Computed values

Within LDA, intermetallic RuNi (space group Cmmm, no. 65) is found to have a cell volume per atom of 12.0 A^3/atom.
alpha-quartz SiO2 (space group P3221) was studied in non-SCC DFTB (tight binding), where its G_Hill equals 34.84 GPa, its VRH Young's modulus equals 70.77 GPa and its energy difference ΔE with respect to the C2221 phase equals -6.42 meV atom⁻¹. As measured, it has a shear modulus of 44.3 GPa (295 K, Voigt-Reuss-Hill average of measured elastic constants) and a Young's modulus of 95.6 GPa (single crystal, Hill average of measured single-crystal constants).
Within PET-OMAD-S+D3(BJ) (machine-learned potential), In6As3SbP2 (space group P31m, no. 157) (ε_[0001] = -1%, uniaxial) is found to have a cell volume per atom of 27.1 A^3/atom.
SrFeNSe2 (space group P4/mmm, no. 123) was studied in r2SCAN, where its total magnetic moment per atom equals 0.19 μB/atom.
Within HSE06@PBE, Ge6Sn2Se7Te (space group Pm, no. 6) (biaxial ε_∥ = +1.5%, (001) plane) is found to have a computed smallest valence-to-conduction band gap at the same k-point of 0.554 eV.
Within PBEsol, the hafnium nitride HfN (space group P63/mmc, no. 194) (-3% biaxial strain in (0001), no Poisson relaxation) (remark: doubtful) is found to have a Fermi velocity averaged over the Fermi surface of 5.296 10⁵ m/s.
Within rSCAN, Au (space group Fm-3m, no. 225) is found to have a DOS near E_F (about ±0.2 eV) of 0.269 states/eV per atom, a Fermi velocity averaged over the Fermi surface of 14.28 10⁵ m/s, a G_Hill of 21.29 GPa, a VRH Young's modulus of 61.09 GPa, an elastic constant C11 of 172.8 GPa and an elastic constant C12 of 147.9 GPa. Experimentally, it has a shear modulus of 27.6 GPa (polycrystal, wire, torsional vibration), a Young's modulus of 74.5 GPa (fcc), a C11 of 192.9 GPa (fcc, single crystal, 298 K, adiabatic) and a C12 of 157 GPa (fcc, single crystal, 298 K).
Within LDA, Mn2CuSSe2 (space group P3m1, no. 156) (remark: doubtful: it includes the strain energy of another functional's geometry) is found to have a formation energy from the elements of -0.16 eV atom⁻¹.
Within PBE, SnSiO4 (space group Cmmm) is found to have a computed E_g of 2.41 eV.
Within PBEsol, HfTaNi6 (space group P-6m2) (+2% biaxial strain in the (11-20) plane) is found to have a cell volume per atom of 12.4 A^3/atom.
Within PBE, anatase TiO2 (sheared by +4.5% between the [110] and [001] axes) is found to have a strain energy per atom of 2.749 meV atom⁻¹ and a shear stress of 1.752 GPa.
Within optB86b-vdW, HfZr2Ti2N5 (space group R3m) (+2.4% biaxial strain in the (0001) plane) is found to have a computed E_g of 0.00 eV.
PbAl2SnO6 (space group P4/mmm) was studied in PBEsol, where its DOS near E_F (about ±0.2 eV) equals 0.241 states/eV per atom.
rhombohedral Sb (space group R-3m) (at 1.5 GPa) was studied in PBEsol (remark: doubtful: the k-mesh, or the interpolation on it, may be too coarse), where its DOS near E_F (about ±0.2 eV) equals 0.091 states/eV per atom.
Within SevenNet-0 (machine-learned potential), the scandium indium nitride Sc3InN4 (space group C2/m, no. 12) (biaxial ε_∥ = +2%, (001) plane) is found to have a cell volume per atom of 12.0 A^3/atom.
WO2Cl (space group P4/mmm, no. 123) (biaxial ε_∥ = +1.6%, (001) plane) was studied in r2SCAN, where its Fermi velocity averaged over the Fermi surface equals 6.607 10⁵ m/s.
FeAsCl (space group Pmn21, no. 31) (under 5 GPa) was studied in PBEsol (remark: without LO-TO splitting), where its maximum zone-center phonon frequency (no LO-TO splitting) equals 394 cm⁻¹.
Within PET-OMat-S+D3(BJ) (machine-learned potential), the barium strontium titanium oxide BaSrTi2O6 (space group Fm-3m, no. 225) is found to have a cell volume per atom of 12.5 A^3/atom.
the hafnium zirconium chromium nitride Hf2ZrCr2N5 (space group I4/mmm, no. 139) was studied in PET-OMat-S (machine-learned potential), where its cell volume per atom equals 10.9 A^3/atom.
Ga4PAs3 (space group R3m, no. 160) was studied in PBEsol, where its formation energy from the elements equals -0.33 eV atom⁻¹.
the barium tantalum oxide Ba4Ta2O9 (space group P63/m, no. 176) (biaxial ε_∥ = -2.4%, (0001) plane) was studied in PBEsol, where its ε_⊥ (normal to the (0001) plane) equals 2.481 %.
intermetallic MoPt5 (space group Cm, no. 8) was studied in LDA, where its DOS near E_F (about ±0.2 eV) equals 0.977 states/eV per atom.
Within rev-vdW-DF2, CrSBr (space group Pmmn, no. 59) (collinear AFM, moments changing sign from one (110) plane to the next) is found to have a cell volume per atom of 21.6 A^3/atom.
the yttrium gallium nitride YGa2N3 (space group Immm, no. 71) was studied in PBEsol (remark: doubtful: it includes the strain energy of another functional's geometry), where its formation energy from the elements equals -0.66 eV atom⁻¹.
MgLu2C2 (space group P-3m1) was studied in revPBE, where its cell volume per atom equals 15.7 A^3/atom.
PbSbS2Br (space group C2/m, no. 12) (ε_[100] = -1%, uniaxial) was studied in HSE06@PBE, where its computed E_g equals 1.80 eV.
Zn6S2Se3Te (space group P3m1, no. 156) was studied in Stillinger-Weber (force field), where its cell volume per atom equals 22.9 A^3/atom.
Na2Bi2S3Se (space group Imm2, no. 44) was studied in PBE, where its cell volume per atom equals 24.8 A^3/atom.
the titanium chromium tungsten nitride Ti3CrW2N6 (space group P-6, no. 174) was studied in r2SCAN (remark: doubtful), where its DOS near E_F (about ±0.4 eV) equals 0.247 states/eV per atom.
B6Sb (space group R-3m) was studied in PET-MAD-S 1.6+D3(BJ) (machine-learned potential), where its G_Hill equals 144.7 GPa, its VRH Young's modulus equals 342.1 GPa, its elastic constant C11 equals 412.5 GPa, its elastic constant C12 equals 123.2 GPa, its elastic constant C13 equals 50.68 GPa and its elastic constant C33 equals 356.6 GPa.
Within PBEsol, Cd2TeSe (space group P-4m2, no. 115) (biaxial ε_∥ = -1.2%, (110) plane) is found to have a computed E_g of 0.39 eV.
An ultrathin sheet of BiSbSeTe2 (+2% equibiaxial in-plane strain) was studied in PET-OMAD-S (machine-learned potential), where its strain energy per atom equals 4.695 meV atom⁻¹ and its average in-plane stress σ_2D (+ tensile, − compressive) equals 1.179 N/m.